DFT results

With DFT-PBEsol, we obtain for InSnSb (P3m1) (+0.75% uniaxial strain along [0001]) a volume of 28 Å³/atom.

With DFT (r2SCAN), we obtain for Co2NiAl (P4/mmm) a density of states within about 0.2 eV of the Fermi level of 0.648 states/eV per atom, a mean Fermi velocity of 2.561 10⁵ m/s, a spin polarisation near the Fermi level of -63.73 % and a largest spin moment on one atom of 1.686 μB.

With PET-OMat-S+D3(BJ) (machine-learned potential), we obtain for Al3PAsSb (Cm) ([010], [001] shear strain component = +6.75%) (remark: without LO-TO splitting) a highest zone-center phonon frequency of 423 cm-1.

Calculations on MgAgZn2 (I4/mmm) with BEEF-vdW yield a volume of 17 Å³/atom.

Calculations on ordered Ba3Sr0.5Ca1.5Mg (Imm2) with DFT-PBEsol yield a density of 3.373 g/cm³, a mean distance to the nearest neighbour of 3.786 Å, a lattice constant a of 6.289 Å, a lattice constant b of 18.89 Å, a lattice constant c of 8.954 Å and a mean distance from Sr to its 8 nearest neighbours of 3.988 Å.

Calculations on GaAl2PAs2 (I-4m2) with HSE06@PBE yield a calculated smallest direct gap of 2.156 eV.

With SOGGA, we obtain for CaMgPd6 (P4/mmm) a formation energy of -0.4 eV/atom.

With DD-RSH-CAM, we obtain for zircon-type BNbO4 a calculated smallest direct gap of 5.239 eV.

Calculations on PdAu2Sn4 (R-3m) (+2% uniaxial strain along [0001]) with DFT (r2SCAN) yield a lattice constant a of 4.405 Å, a lattice constant c of 28.92 Å, a density of 9.999 g/cm³, a mean distance to the nearest neighbour of 2.774 Å, a shortest distance from Pd to its first shell of neighbours of 2.787 Å and a longest distance from Pd to its first shell of neighbours of 2.805 Å.

With HSE06+D3(BJ), we obtain for Hf3S2Se2Te2 (P3m1) (-2.25% biaxial strain in the (0001) plane, other dimensions held) a density of states within about 0.2 eV of the Fermi level of 0.172 states/eV per atom, an energy relative to the unstrained cell of 10.98 meV/atom and a mean in-plane stress, positive in tension of -3.173 GPa.

With hybrid DFT (HSE06), we obtain for Ti2Pd (Fmmm) a volume of 16 Å³/atom. Measurements on Ti2Pd (I4/mmm) find a volume of 16.00 Å³/atom (diffraction).

With DFT (LDA), we obtain for BeZnSnSiAs4 (I-4) a hole mass (harmonic mean over directions) of 0.141 m_e and an energy of mixing from Be2SnSiAs4 and Zn2SnSiAs4 in the I-4 structure of 17.26 meV/atom.